DFT results

[the study of doping limits (r2SCAN+rVV10, against HSE06's band edges)] AgAlTeSe in I212121: n-type doping limit below the conduction band minimum = 0.84 eV, p-type doping limit relative to the valence band maximum = 0.14 eV
[r2SCAN meta-GGA] rhombohedral Au5Zn intermetallic in R32: volume per atom = 17.0 Å³/atom
[r2SCAN meta-GGA] tetragonal iron rhodium in P4/nmm: volume per atom = 13.3 Å³/atom [measured: FeRh (Pm-3m): volume 13.41 Å³/atom (diffraction)]
[PBEsol ΔSCF, scaled to measurement] monoclinic GdLuO5Si in P21/c: lowest Ce³⁺ 4f–5d absorption energy = 3.39 eV, Ce³⁺ 5d–4f emission energy = 2.90 eV
[r2SCAN+rVV10] cubic LiPdIn2 intermetallic in Fm-3m: density = 8.23 g/cm³, signed distance to the hull of all other phases (positive above) = 2 meV atom⁻¹, cohesive energy (E_coh) = 3.36 eV per atom, electronic density of states at the Fermi level N(EF) = 0.23 per eV per atom
[a search for hops corrected in HSE06 (with a learned potential, which alone relaxed some or all structures)] orthorhombic lanthanum fluoride in Pnma, ion: F, by: vacancy, directions: 3 (remark: here with no correction for the supercell's size): HSE06 hybrid-functional 3D percolation barrier for fluorine vacancy hopping = 0.18 eV
[r2SCAN meta-GGA] Mn3InC in Pm-3m: formation enthalpy = -0.11 eV per atom
[r2SCAN meta-GGA] rhombohedral barium magnesium oxide (Ba3MgO4) in R-3c: low-frequency dielectric constant = 28.8
[r2SCAN meta-GGA] HfNbC2 in R-3m: computed E_gap = 0.00 eV
[HSE06 hybrid DFT] In7AlAs8 in P21212: computed E_gap = 0.73 eV
[HSE06 hybrid DFT] tetragonal F2O4SeSn in P4/n: computed E_gap = 5.44 eV
[r2SCAN+rVV10] rhombohedral potassium lanthanum sulfide in R-3m: shear modulus G = 26 GPa, elastic modulus (E) = 64 GPa
[r2SCAN meta-GGA] orthorhombic magnesium zinc oxide (Mg2ZnO3) in Cmcm: formation enthalpy = -2.52 eV per atom
[HSE06 hybrid DFT] rhombohedral barium niobium fluoride (BaNbF6) in R-3m: computed direct band gap = 2.37 eV
[r2SCAN meta-GGA] orthorhombic B3Cr4N in Cmcm: largest site-resolved magnetic moment = 2.24 μ_B, magnetization = 0.29 T, modulus of the electron spin polarization P(EF) = 19 %
[r2SCAN+U] monoclinic manganese titanium tin oxide (Mn2Ti3SnO12) in P21: volume per atom = 10.1 Å³/atom
[r2SCAN meta-GGA] Hf3Os4Sn in Im-3m: shear modulus G = 131 GPa, elastic modulus (E) = 332 GPa
[r2SCAN+rVV10] CsSc3Te5 in C2/m: density = 5.06 g/cm³, cohesive energy (E_coh) = 4.36 eV per atom
[derived from HSE06, and from the study of a defect (r2SCAN, against HSE06's band edges, with one trapped carrier's self-interaction removed), and from the study of a defect (r2SCAN, against HSE06's band edges)] hexagonal BaO9Si3Ti in P-6c2, H in an interstitial position: formation energy of H⁺ with the Fermi level at the H donor level = 1.57 eV
[r2SCAN meta-GGA] trigonal niobium tungsten rhenium nitride (Nb2WRe5N12) in P321: density = 10.76 g/cm³, signed distance to the hull of all other phases (positive above) = -12 meV atom⁻¹, cohesive energy (E_coh) = 6.21 eV per atom, electronic density of states at the Fermi level N(EF) = 0.32 per eV per atom
[r2SCAN meta-GGA] hexagonal magnesium titanium oxide (Mg5Ti3O8) in P-6m2, (0001) slab: surface energy = 1.61 J/m2
[r2SCAN meta-GGA] monoclinic lutetium tantalum oxide (LuTa3O9) in P21/m, Ag in an interstitial position (remark: may include the filling of a band): Ag binding energy (one added atom) = -3.10 eV
[r2SCAN meta-GGA] orthorhombic lead aluminate in Ama2: computed E_gap = 4.47 eV
[r2SCAN meta-GGA] monoclinic SbSc3Se2 in C2/c, (131) slab: electron work function = 3.38 eV